With r2SCAN+DMFT at 600 K with a fixed double counting, we obtain for Fe7Ge [P4/mmm] (double counting: fixed, bands: r2scan, kelvin: 600) a relative DMFT spectral weight of the magnetic ions at the poorer gap edge (taken as 0 for no gap or a gap set by a wide band) of 0.00 % and a mean persistent Fe moment (DMFT) of 1.63 Bohr magnetons. Calculations on SnTe4Zr [No. 36] with r2SCAN+rVV10 yield a mean atomic volume of 32.0 Å3/atom. With r²SCAN, we obtain for TlI [Fm-3m] a total magnetic moment per atom of 0.00 μB/atom. With r²SCAN, we obtain for Co2SiZn [No. 225] a formation energy from the elements of -0.24 eV/atom. With HSE, we obtain for O3RuY [No. 62] a calculated smallest direct band-gap energy E_g,dir of 1.83 eV. In experiments on it, the band gap is 0.07 eV (temperature dependence of resistivity). Calculations on Fe2GaSi [No. 225] with r²SCAN (remark: the magnetic order is undecided) yield a maximum on-site magnetic moment of 0.84 Bohr magnetons, a J_s of 0.00 T, a magnitude of the spin polarization at the Fermi level of 0.00 % and an energy gain of the FM state over the most stable alternative spin configuration of -4 meV per magnetic atom. With r²SCAN, we obtain for the (001) surface of HfTa2B4 [Immm] a WF of 4.07 eV. Calculations on NbSe8Zr3 [No. 166] with r2SCAN+rVV10 yield a mean atomic volume of 25.3 Å3/atom. Calculations on CuO2Rb [No. 63] with r²SCAN yield a shear modulus μ of 16 GPa and a Young modulus of 42 GPa. With HSE, we obtain for Ga3VO7 [R3m] a calculated smallest direct band-gap energy E_g,dir of 5.02 eV. With r²SCAN, we obtain for Rb2LiAlF6 [Fm-3m] a formation energy from the elements of -3.45 eV/atom. Calculations on As2HoMgNi2 [No. 194] with r²SCAN (remark: 4f moments left out) yield a total magnetic moment per atom of 0.00 μB/atom.